First-principles data

Q: What does GGA-PBE give for GaAl3PAs3 (R3m) (biaxial ε_∥ = +2%, (0001) plane)?
A: The V/N is 23.6 Å³/atom.

Q: What does MACE-MPA-0+D3(BJ) (machine-learned potential) give for cubic BaTiO3 (optimization started from an orthorhombic Pmmm cell)?
A: The V/N is 12.9 Å³/atom.
Measurements on it find a volume of 12.89 Å³/atom (diffraction).

Q: What does GGA-PBE give for HfVTi2Si4 (Pmm2)?
A: The V/N is 15.3 Å³/atom.

Q: What does GGA-PBE give for Ge8Si7C (Cm) (at 2 GPa)?
A: The V/N is 20.1 Å³/atom.